Calculated properties

According to r2SCAN, Au1 La1 Sn1 (P6$_3$mc) has a density of 9.54 g/cm³, an energy above competing phases of -80 meV/atom, a cohesive energy of 4.49 eV/atom and a states at Fermi level of 0.11 per eV per atom.
At the r2SCAN+rVV10 level, demicheleite-(Cl) (BiSCl) (Pnma) shows a formation energy of -0.82 eV/atom. When it is measured, the formation enthalpy is -207.5 kJ/mol (powder, 298 K, decomposition pressure measurements).
According to r2SCAN, In2 Li1 O6 Sb1 (Pmn2$_1$) has a formation energy of -1.87 eV/atom.
According to r2SCAN, Sr3(AsO4)2 (R-3m) has a volume of 13.9 Å³/atom.
According to r2SCAN, Ca1 O6 Ta2 (P$\bar{3}$1m) has an electronic permittivity of 3.97, a lowest optical vibration at Γ of -30 cm⁻¹ and a highest vibration at Γ, with the longitudinal shift of 760 cm⁻¹.
At the r2SCAN+rVV10 level, C1 Cl2 Nb2 Pb1 (P$\bar{3}$m1) shows an energy above competing phases of 44 meV/atom and a states at Fermi level of 0.46 per eV per atom.
According to PBEsol, LaRhAl4Si2 (P4/mmm) has a resistivity at 300 K of a square wire 8 nm wide of 47.9 μΩ cm.
According to Boltzmann equation in r2SCAN+D4, NbO2I (Pnma) has a mean lattice thermal conductivity at 300 K by the Boltzmann equation in r2SCAN of 8.01 W/(m K).
At the PBEsol level, Rh1 Sn2 Y1 (Cmcm) shows a logarithmic mean energy of the phonons that couple of 10.7 meV, a London penetration depth without defects of 66 nm, a coherence length without defects of 731 nm, a spread of the superconducting gap over the Fermi surface of 125 % and a product of λ and the phonons' mean square energy of 82 meV².
At the phonons alone in r2SCAN, at 300 K level, B4 Ho1 Ni1 (I4/mmm) shows a mean free path of electrons at 300 K in r2SCAN of 7.5 nm.
According to r2SCAN+rVV10, Bi2 O6 Sn1 Tl2 (P$\bar{3}$) has a net magnetic moment of 0.00 μB/atom.
According to rev-vdW-DF2, H3 Na1 Se2 (Cc) has a formation energy of -0.24 eV/atom.
At the r2SCAN level, chlorargyrite (AgCl) (temperature: 300, carriers: holes, doping: 19) shows a holes' deformation potential of 3.7 eV and an electronic permittivity, as AMSET was given it of 4.6.
According to r2SCAN+rVV10, C1 O5 Pb3 (Pnma) has a volume of 16.5 Å³/atom.
At the r2SCAN, static, by perturbation theory level, Ge1 Li2 O3 (Cmc2$_1$) shows a powder-averaged static d of 0.36 pm/V and a largest static d for like polarisations of 0.61 pm/V.
At the r2SCAN+rVV10 level, Li2 Rb2 Te4 Ti1 (P4$_2$/mcm) shows a net magnetic moment of 0.00 μB/atom.
According to PBE, LuNiP (P-6m2) has a formation energy of -1.19 eV/atom.
According to r2SCAN, In1 Ir3 Tb2 (R$\bar{3}$m) has a formation energy of -0.73 eV/atom.
At the PBEsol level, Au1 Cs1 Rb3 Sb1 (Cmcm) (element: Cs) shows a lowest frequency by PBEsol among the optical phonons at the zone's centre and the waves that double the cell of -7 cm⁻¹.
According to r2SCAN, Ac3 Ga1 O6 (Cmc2$_1$) has a formation energy of -3.29 eV/atom.
At the r2SCAN level, SmCo2P2 (I4/mmm) shows a formation energy of -1.02 eV/atom.
According to r2SCAN, Bi1 Mo2 O8 Tl1 (Ima2) has a density of 6.01 g/cm³ and a cohesive energy of 5.05 eV/atom.
According to r2SCAN, Sc3Ir (Pnma) has a volume of 21.4 Å³/atom.
At the r2SCAN level, Ca1 N2 Ta1 (R$\bar{3}$m) shows a volume of 12.0 Å³/atom.